First-principles data

Within r2SCAN, Al2GdGe2 (space group P-3m1) is found to have a shear modulus of 40 GPa and a modulus of elasticity in tension of 101 GPa.

Within PBEsol, Sc3Si5 (space group P-62m) is found to have a shear modulus of 82 GPa and a modulus of elasticity in tension of 196 GPa.

Within r2SCAN, NbAgO3 (space group C2/m) is found to have a shear modulus of 22 GPa and a modulus of elasticity in tension of 59 GPa.

Zr5Ge2Bi2 (space group Cmce) was studied in r2SCAN, where its shear modulus equals 35 GPa and its modulus of elasticity in tension equals 96 GPa.

Within r2SCAN, Ga7Li2 (space group R3m) is found to have a shear modulus of 44 GPa and a modulus of elasticity in tension of 105 GPa.

InZr3N2 (space group P63/mmc) was studied in r2SCAN, where its shear modulus equals 103 GPa and its modulus of elasticity in tension equals 257 GPa.

CdCe2Sb4 (space group P-4m2) was studied in r2SCAN+rVV10, where its shear modulus equals 35 GPa and its modulus of elasticity in tension equals 88 GPa.

Within r2SCAN+rVV10, La2I2Cl (space group R-3m) is found to have a shear modulus of 10 GPa and a modulus of elasticity in tension of 27 GPa.

Within r2SCAN+rVV10, BiZrO3F (space group P-1) is found to have a shear modulus of 40 GPa and a modulus of elasticity in tension of 100 GPa.

Within r2SCAN, AlPt3Fe2 (space group Cmmm) is found to have a shear modulus of 92 GPa and a modulus of elasticity in tension of 241 GPa.

Within r2SCAN, SnRu (space group Pm-3m) is found to have a shear modulus of 70 GPa and a modulus of elasticity in tension of 186 GPa.

Within PBEsol, Ni2Sc3Si3 (space group Cmcm) is found to have a shear modulus of 80 GPa and a modulus of elasticity in tension of 199 GPa.

Within r2SCAN, AlZn2Zr2 (space group Fdd2) is found to have a shear modulus of 64 GPa and a modulus of elasticity in tension of 163 GPa.

InLa3O6 (space group Ia-3) was studied in r2SCAN+rVV10, where its shear modulus equals 37 GPa and its modulus of elasticity in tension equals 102 GPa.

Within r2SCAN, Ag2SrSe2 (space group P-3m1) is found to have a shear modulus of 18 GPa and a modulus of elasticity in tension of 49 GPa.

Within LDA, CuPd3La4 (space group Pmm2) is found to have a shear modulus of 17 GPa and a modulus of elasticity in tension of 47 GPa.

ThCCl (space group C2/m) was studied in r2SCAN+D4, where its shear modulus equals 20 GPa and its modulus of elasticity in tension equals 51 GPa.

Ga4NiGd (space group Cmcm) was studied in r2SCAN, where its shear modulus equals 53 GPa and its modulus of elasticity in tension equals 135 GPa.

Within r2SCAN+U, SrV10O15 (space group Cmce) is found to have a shear modulus of 85 GPa and a modulus of elasticity in tension of 219 GPa.

Within r2SCAN, PdAsTe (space group P213) is found to have a shear modulus of 39 GPa and a modulus of elasticity in tension of 104 GPa.

In2S3 (space group I4_1md) was studied in r2SCAN+rVV10, where its shear modulus equals 12 GPa and its modulus of elasticity in tension equals 30 GPa.

Within r2SCAN, In36TcTe18Se17 (space group P3m1) is found to have a shear modulus of 12 GPa and a modulus of elasticity in tension of 31 GPa.

Zn2Zr4N (space group Fd-3m) was studied in r2SCAN, where its shear modulus equals 56 GPa and its modulus of elasticity in tension equals 147 GPa.

Zr3La4O12 (space group R-3) was studied in r2SCAN, where its shear modulus equals 78 GPa and its modulus of elasticity in tension equals 198 GPa.

Sn4AuNi2 (space group R-3m) was studied in r2SCAN+rVV10, where its shear modulus equals 46 GPa and its modulus of elasticity in tension equals 121 GPa.

Within r2SCAN+rVV10, Cs3Ag2F6 (space group I4/mmm) is found to have a shear modulus of 16 GPa and a modulus of elasticity in tension of 43 GPa.

Within r2SCAN+rVV10, BiSb3Te6 (space group Pmc2_1) is found to have a shear modulus of 9 GPa and a modulus of elasticity in tension of 23 GPa. As measured, BiSb3Te6 (alloy, R-3m) has a shear modulus of 20 GPa (ultrasonic pulse-echo). As measured, Bi0.5Sb1.5Te3 (alloy, R-3m) has a Young's modulus of 45 GPa (polycrystal, ball milled, spark plasma sintered, grain size about 63 um, PEM).

MgSc2O (space group R-3m) was studied in r2SCAN+rVV10, where its shear modulus equals 42 GPa and its modulus of elasticity in tension equals 108 GPa.

Within r2SCAN+rVV10, Hf2Na6O7 (space group P-1) is found to have a shear modulus of 56 GPa and a modulus of elasticity in tension of 139 GPa.

GaMg2CuTe4 (space group I-42m) was studied in r2SCAN+rVV10, where its shear modulus equals 18 GPa and its modulus of elasticity in tension equals 47 GPa.

Within r2SCAN, Ni7Fe5 (space group P4/mmm) is found to have a shear modulus of 94 GPa and a modulus of elasticity in tension of 244 GPa.

Within r2SCAN, CoIr (space group Pmma) is found to have a shear modulus of 124 GPa and a modulus of elasticity in tension of 324 GPa.